Calculated properties

| Crystal | Space group | Case | Functional | Remark | Highest zone-center phonon [cm-1] | expt. |
|---|---|---|---|---|---|---|
| MgAg2GeS4 | P-42m | - | PET-OMat-S (machine-learned potential) | without LO-TO splitting | 343 | - |
| In2AlGaSe4 | P1 | +1.6% biaxial strain in the (001) plane | PBEsol | without LO-TO splitting | 365 | - |
| PdAu3 | I4/mmm | - | MACE-MPA-0 (machine-learned potential) | without LO-TO splitting | 153 | - |
| Cd3ZnTe4 | Amm2 | -3% uniaxial strain along [100] | r2SCAN | without LO-TO splitting | 162 | - |
| FeSi | Pm-3m | - | HSE12s | without LO-TO splitting | 330 | FeSi (cubic B20, P213): highest zone-centre phonon 454 cm⁻¹ (single crystal, 4 K, far-infrared reflectivity) |
| HfTiBS | R3m | - | MACE-MPA-0 (machine-learned potential) | without LO-TO splitting | 445 | - |
| GaAlN2 | Pmmn | external pressure of 2 GPa | PBEsol | without LO-TO splitting | 682 | - |
| Zn3S2Se | Imm2 | - | PET-MAD-S 1.6 (machine-learned potential) | without LO-TO splitting | 317 | - |
| SrCa5P3At3 | Cm | external pressure of 6 GPa | PBEsol | without LO-TO splitting | 308 | - |
| AlB2-type ScB2 | - | - | PET-OMAD-S (machine-learned potential) | without LO-TO splitting | 767 | - |
| MnZrF6 | R-3 | using the MnVF6 cell parameters | PET-OMat-S (machine-learned potential) | without LO-TO splitting | 612 | - |
| BaAlP2O8 | P-3m1 | - | PBEsol | without LO-TO splitting | 1059 | - |
| YCuIn3 | I4mm | - | PBEsol | without LO-TO splitting | 246 | - |
| ZrS3 | P2_1/m | under uniaxial strain of +2% in the [100] direction | rVV10 | without LO-TO splitting | 498 | unstrained ZrS3 (P21/m): highest zone-centre phonon 530 cm⁻¹ (Raman) |
| AlBN2 | P3m1 | external pressure of 5 GPa | r2SCAN | without LO-TO splitting | 1040 | - |
| Pb2SbI | R-3m | - | PBEsol | without LO-TO splitting | 109 | - |
| scheelite-type CaMoO4 | I4_1/a | - | PBEsol | without LO-TO splitting | 879 | highest zone-centre phonon 877 cm⁻¹ (Raman spectroscopy) |
| KCuH2 | C2/m | - | vdW-DF-cx | without LO-TO splitting | 1324 | - |
| AgRhO2 | P6_3/mmc | - | PBEsol | without LO-TO splitting | 613 | - |
| BeCd3STe3 | P3m1 | - | MACE-MPA-0 (machine-learned potential) | without LO-TO splitting | 430 | - |
| LiGa2Ge | P4/mmm | - | PET-OMat-S (machine-learned potential) | without LO-TO splitting | 317 | - |
| In2AlGaAs2Sb2 | Pm | -1.5% (001) biaxial strain | PBEsol | without LO-TO splitting | 330 | - |
| NiAs-type BaO | - | -3% (11-20) biaxial strain | PBEsol | without LO-TO splitting | 444 | unstrained BaO (Fm-3m): highest zone-centre phonon 146 cm⁻¹ (infrared TO mode) |
| Xe | P6_3/mmc | external pressure of 1.5 GPa | rVV10 | without LO-TO splitting | 79 | - |
| WC-type ZrS | P-6m2 | +2% biaxial strain in the (10-10) plane | PBEsol | without LO-TO splitting | 318 | - |
| BaSe2S | Cc | - | PET-MAD-S 1.6+D3(BJ) (machine-learned potential) | doubtful: it relaxed to a cell whose proportions differ from the given one's by over 8%; without LO-TO splitting | 341 | - |
| Al8PAs3Sb4 | R3m | - | PBEsol | without LO-TO splitting | 423 | - |
| Ta5Ru | C2/m | - | HSE06 | without LO-TO splitting | 210 | - |
| Cd2Zn2SeTe3 | R3m | - | Stillinger-Weber (force field) | without LO-TO splitting | 290 | - |
| rock-salt ScS | Fm-3m | - | rev-vdW-DF2 | without LO-TO splitting | 320 | - |
| hcp Cd | - | external pressure of 3 GPa | PET-OMat-S (machine-learned potential) | doubtful: it relaxed to a cell whose proportions differ from the given one's by over 8%; without LO-TO splitting | 141 | - |
| beta-Y2Si2O7 | C2/m | - | PBEsol | without LO-TO splitting | 1057 | - |